First-principles data

Task: estimate the DFT-r2SCAN result for intermetallic VOsPt2 (P4/mmm).
Answer: mean atomic volume 14.3 Å³/atom

Task: estimate the vdW-DF2 result for NaLiSrSiO4 (I-4) (-2% biaxial strain in the (001) plane).
Answer: strain energy per atom 4.292 meV atom⁻¹ and average in-plane normal stress (+ tensile, − compressive) -2.596 GPa

Task: estimate the DSH result for ZnSiN2 (R-3m) (under uniaxial strain of -0.5% in the [11-20] direction).
Answer: calculated band gap 4.01 eV

Q: What does vdW-DF-cx give for the potassium indium scandium sulfide K2InScS4 (P-3m1)?
A: The calculated minimum vertical band gap is 2.192 eV.

Q: What does PET-OMat-S (machine-learned potential) give for NbSb4 (C2/c)?
A: The bulk modulus B_0 is 53 GPa.

Q: What does DFT-HSE06 give for Hf3SiO8 (Immm) (remark: doubtful: it includes the strain energy of another functional's geometry)?
A: The E_mix (ref. SiO2 and HfO2, both P42/mnm) is 116.7 meV atom⁻¹.

Q: What does DFT-r2SCAN give for intermetallic Ni2Co3Pd (P-6m2) (biaxial ε_∥ = -1%, (11-20) plane) (remark: without LO-TO splitting)?
A: The top zone-centre optical mode is 303 1/cm.

Q: What does DFT-r2SCAN give for CdZn4SSe4 (R3m)?
A: The mean atomic volume is 23.2 Å³/atom.

Q: What does TM give for 2H-VTe2 (remark: doubtful: it includes the strain energy of another functional's geometry)?
A: The enthalpy of formation is -0.37 eV atom⁻¹.

Task: estimate the PET-OMAD-S (machine-learned potential) result for intermetallic TiVW2 (F-43m).
Answer: mean atomic volume 15.0 Å³/atom

Task: estimate the DFT-HSE06 result for RhK2O2F (P-3m1).
Answer: calculated band gap 3.23 eV

Q: What does DFT-PBEsol give for GaInSTe (Pm) (ε_biax = +2% in the (001) plane, all other strains zero) (remark: without LO-TO splitting)?
A: The top zone-centre optical mode is 314 1/cm.

Task: estimate the DFT-HSE06 result for intermetallic FePd2Pt (P4/mmm).
Answer: calculated band gap 0.00 eV

Q: What does DFT-PBEsol give for the tungsten phosphide WP2 (Cmc21) (biaxial ε_∥ = +2%, (001) plane)?
A: The minimum optical phonon frequency ω_min at the Γ point (imaginary modes negative) is 155.8 1/cm.

Task: estimate the DFT-r2SCAN result for the indium tin iodide In2SnI4 (C2/m) (pressurized to 1 GPa).
Answer: mean atomic volume 38.1 Å³/atom

Q: What does SG4 give for the copper tin sulfide Cu2SnS3 (Imm2)?
A: The enthalpy of formation is -0.32 eV atom⁻¹.
When Cu2SnS3 (phase not stated) is measured, the formation enthalpy is -263.79 kJ/mol, or -0.45567 eV/atom (298 K, from measured reaction enthalpy plus reference data).

Q: What does DFT-HSE06 give for Ag3ScAs2O8 (C2/m) (pressurized to 2 GPa) (remark: doubtful: two programs disagree under PBEsol)?
A: The calculated band gap is 2.72 eV.

Q: What does DFT-HSE06 give for intermetallic TiCu2Al (Fm-3m) (biaxial ε_∥ = +2%, (110) plane)?
A: The mean atomic volume is 13.9 Å³/atom.
In the lab, unstrained TiCu2Al (Fm-3m) shows a volume of 13.66 Å³/atom (diffraction).

Q: What does DFT-r2SCAN give for Sn2GeSi5 (P3m1)?
A: The enthalpy of formation is 0.15 eV atom⁻¹.

Q: What does mBEEF give for MgSc2Pd3 (P4/mmm) (+2.4% uniaxial strain along [110])?
A: The mean atomic volume is 17.3 Å³/atom.

Task: estimate the DFT (LDA) result for the nickel aluminum fluoride NiAlF6 (C2/m).
Answer: highest spin moment of any atom 0.786 μB

Task: estimate the DFT-PBEsol result for intermetallic VNi2Ga (Fm-3m).
Answer: minimum optical phonon frequency ω_min at the Γ point (imaginary modes negative) 134.1 1/cm

Q: What does CAM-B3LYP give for Ba2OTe (P4/nmm) (shear strain of +1.5% between the [001] and [100] directions)?
A: The calculated minimum vertical band gap is 5.395 eV.
Experimentally, unstrained Ba2OTe (P4/nmm) has an optical gap of 3.0 eV (approximate value).

Task: estimate the r²SCAN+SOC result for the tantalum niobium tungsten carbide Ta4NbWC3 (P3m1).
Answer: enthalpy of formation -0.61 eV atom⁻¹

Task: estimate the BEEF-vdW result for Ga3InN3As (P3m1).
Answer: enthalpy of formation -0.04 eV atom⁻¹

Q: What does MACE-MPA-0 (machine-learned potential) give for Mg2BN2Cl (C2/c) (with the lattice vectors of Mg2BN2Br)?
A: The minimum optical phonon frequency ω_min at the Γ point (imaginary modes negative) is 99.43 1/cm.

Q: What does LC-ωPBE+SOC give for MgSr2TeO6 (C2/m) (with the lattice vectors of Sr2PdTeO6)?
A: The calculated minimum vertical band gap is 9.426 eV.

Task: estimate the DFT-r2SCAN result for the potassium cadmium tin sulfide K2CdSnS4 (I-42m) (biaxial ε_∥ = +0.5%, (110) plane).
Answer: static k value 8.6

Task: estimate the MACE-MPA-0 (machine-learned potential) result for BaGa2As2 (R-3m).
Answer: C44 32.82 GPa, polycrystalline Poisson's ratio ν (Hill average) 0.243, longitudinal wave velocity of the polycrystalline aggregate 3.837 km s⁻¹, transverse wave speed c_T in a polycrystalline solid 2.235 km s⁻¹ and Debye temperature (elastic) 247.1 K

Task: estimate the PET-MAD-S 1.6 (machine-learned potential) result for chalcopyrite InAgTe2.
Answer: minimum optical phonon frequency ω_min at the Γ point (imaginary modes negative) 27.12 1/cm

Task: estimate the PET-MAD-S 1.6 (machine-learned potential) result for the barium strontium tin nitride BaSrSn2N4 (I-4) (under uniaxial strain of -0.5% in the [110] direction).
Answer: strain energy per atom 0.046 meV atom⁻¹ and uniaxial stress σ (positive in tension) -0.145 GPa

Task: estimate the r²SCAN+D3(BJ)-ATM result for ZnSc2GeN4 (I-4) (remark: doubtful: it includes the strain energy of another functional's geometry).
Answer: enthalpy of formation -1.08 eV atom⁻¹